{"formula": "orthorhombic CdSr2O3", "sg": "No. 71", "xc": "r²SCAN0", "theoretical smallest direct gap [eV]": 4.722}
{"formula": "CdSb-type zinc monoarsenide", "case": "-2.4% uniaxial strain parallel to [010]", "xc": "PBEsol", "theoretical smallest direct gap [eV]": 0.701}
{"formula": "rhombohedral ordered Sc0.5Ga0.5N", "sg": "No. 166", "case": "+2.4% [11-20] uniaxial strain, lateral dimensions fixed", "xc": "evGW0@r²SCAN", "theoretical smallest direct gap [eV]": 3.950}
{"formula": "rhombohedral ordered Na0.5K0.5F", "sg": "No. 166", "xc": "HSE06", "theoretical smallest direct gap [eV]": 8.147}
{"formula": "orthorhombic POF", "sg": "No. 33", "xc": "HSE06+D3(BJ)", "theoretical smallest direct gap [eV]": 4.887}
{"formula": "orthorhombic PbRb2O3", "sg": "No. 36", "xc": "PBEsol", "theoretical smallest direct gap [eV]": 1.429}
{"formula": "trigonal InSrO6I", "sg": "No. 149", "case": "lattice fixed to that of RaInO6I", "xc": "r²SCAN+D3(BJ)-ATM", "theoretical smallest direct gap [eV]": 2.701}
{"formula": "orthorhombic TiNa2K2Te4", "sg": "No. 21", "xc": "vdW-DF3-opt2", "theoretical smallest direct gap [eV]": 1.290}
{"formula": "Ba2CaSe3", "sg": "P-3m1", "case": "on the lattice of Ba2CaTe3", "xc": "HSE06", "theoretical smallest direct gap [eV]": 3.046}
{"formula": "Cu2InAlO4", "sg": "P2/m", "xc": "HSE06", "theoretical smallest direct gap [eV]": 2.660}
{"formula": "CsRbBr2", "sg": "P4/mmm", "case": "on the lattice of CsRbCl2", "xc": "BLYP", "theoretical smallest direct gap [eV]": 4.926}
{"formula": "tetragonal zinc diphosphide", "case": "+3% isotropic strain within the (001) plane", "xc": "HSE06", "theoretical smallest direct gap [eV]": 2.020, "observed": "unstrained ZnP2 (P41212): smallest direct gap = 2.46 eV (optical spectra)"}